Simulation summary

formula, symmetry, case, theory, remark, formation energy from the elements [eV/atom], experiment
lead cadmium sulfide (PbCdS2), R-3m, -, PET-OMAD-S (machine-learned potential), -, -0.54, -
ordered MoS0.25Te1.75, Pm, -, rev-vdW-DF2, -, -0.33, -
potassium manganese vanadium oxide (K2MnV4O13), I4mm, -, PBE+U, -, -2.22, -
magnesium zinc sulfide (MgZn2S3), Cm, Cm-ordered, LDA, -, -1.09, -
cadmium tin oxide (CdSnO2), P2_1/m, -, LDA, -, -1.20, -
indium gallium aluminum arsenide (In4GaAlAs6), P3m1, -, PET-MAD-S 1.6 (machine-learned potential), -, -0.40, -
antiperovskite Cr3GaN, Pm-3m, -, r2SCAN, -, -0.11, -
BiSbTe3, -, sheet, SevenNet-l3i5 (machine-learned potential), -, -0.19, -
barium europium tungsten oxide (Ba2EuWO6), C2/m, -, PBE+U, -, -3.00, -
ordered PbS0.5Se0.5, Pmm2, -, PET-OMAD-S (machine-learned potential), doubtful, -0.53, -
Mn-Fe-Co-Ni compound MnFeCoNi5, Pmm2, -, WC, doubtful: it includes the strain energy of another functional's geometry, -0.07, -
gamma-AlTi, P4/mmm, -, LDA, -, -0.45, formation enthalpy -72.7 kJ/mol
ZrPbO2Se, P4/mmm, -, PBE, -, -1.86, -
K-Eu-Pd-Cu compound KEuPd5Cu5, Cmm2, -, r2SCAN, -, -0.21, -
B2NP, R3m, -, PBE, -, -0.26, -
Ir-Pt-Co-Al compound IrPtCoAl3, P4mm, -, MACE-MPA-0 (machine-learned potential), doubtful: it relaxed to a cell whose proportions differ from the given one's by over 8%, -0.82, -
CuSbTe2, R-3m, -, PET-OMat-S (machine-learned potential), -, -0.02, -
tantalum molybdenum nitride (TaMoN2), P4/mmm, -, PBEsol, -, -0.68, -
AlIn2NAs2, P3m1, -, PBEsol, -, -0.22, -
Ge2SbScTe5, P3m1, -, PBE, doubtful: it includes the strain energy of another functional's geometry, -0.40, -
BN, F-43m, -, LDA, -, -1.61, "formation enthalpy -266.8 kJ/mol (cubic (c-BN), 298 K, fluorine combustion calorimetry)"
SnGeO2, Imma, -, rev-vdW-DF2, -, -1.34, -
K3As5O9, P31m, -, LDA, doubtful: it includes the strain energy of another functional's geometry, -1.49, -
K3ClBr2, P3m1, "P3m1-ordered, unlike-pair fraction 31%", PBE+D3(BJ), doubtful: it includes the strain energy of another functional's geometry, -1.99, -
Au2GaSb, Pmn21, -, PBEsol, -, -0.10, -
Ge3Si2C3, Amm2, -, PET-OMAD-S (machine-learned potential), -, 0.64, -
Rb3GaP2, C2/c, -, PBE+D3(BJ), doubtful: it includes the strain energy of another functional's geometry, -0.36, -
manganese tantalum oxide (MnTa2O7), Cm, -, PBE+U, -, -2.82, -
ScLuSi2O7, C2, -, PBEsol, -, -3.26, -
TiV3Co4Si4, Pm, -, PBE, doubtful: it includes the strain energy of another functional's geometry, -0.63, -
Sn4S3Te, R-3m, -, r²SCAN+rVV10, doubtful: it includes the strain energy of another functional's geometry, -0.42, -
TiReS3Se, P3m1, -, PBE+D3(BJ), -, -0.78, -